Calculated properties

We ran GGA-PBE on titanium dioxide in Pnma and found that its cell volume per atom is 17.1 Å3/atom. When TiO2 (P42/mnm) is measured, the volume is 10.39 Å³/atom (300 K, diffraction). We ran PET-OMat-S (machine-learned potential) on W$_{2}$Si in Ibam and found that its cell volume per atom is 14.7 Å3/atom. We ran GGA-PBEsol on Co$_{3}$Pt$_{2}$Mn in P4/mmm and found that its cell volume per atom is 12.1 Å3/atom. When AsB$_{3}$O$_{6}$ in C2 (+3% uniaxial strain parallel to [001]) is calculated with LDA, the cell volume per atom is 10.6 Å3/atom. When Mg2SnSiO6 in Cm is calculated with AM05, the cell volume per atom is 11.9 Å3/atom. When Mg2Lu in P63/mmc is calculated with GGA-PBEsol, the cell volume per atom is 24.7 Å3/atom. We ran GGA-PBE on KNiF3 in P4/mmm and found that its cell volume per atom is 13.5 Å3/atom. We ran MACE-MPA-0 (machine-learned potential) on Cs$_{2}$BaSnBr$_{5}$Cl in Amm2 and found that its cell volume per atom is 45.5 Å3/atom.